formula  space group  method  result  measured
CrB-type PrNi  -  DFT (LDA)  unit cell dimension a 3.776 Å; b lattice parameter 10.383 Å; c-axis lattice parameter 4.204 Å  a = 3.831, b = 10.543, c = 4.369 Å (diffraction, on the paper's own axes)
K3Ta2AsS11  Cc  DFT-HSE06  unit cell dimension a 14.481 Å; b lattice parameter 12.948 Å; c-axis lattice parameter 9.696 Å; crystallographic angle β 98.95 degrees  -
Ag2VI3O11  Pbca  PBE+D3  unit cell dimension a 7.105 Å; b lattice parameter 34.990 Å; c-axis lattice parameter 7.825 Å  -
wolframite-type MnWO4  -  r²SCAN0  unit cell dimension a 4.808 Å; b lattice parameter 5.743 Å; c-axis lattice parameter 4.962 Å; crystallographic angle β 91.06 degrees  a = 4.823, b = 5.753, c = 4.992 Å (monoclinic wolframite, 1.5 K, diffraction, on the paper's own axes)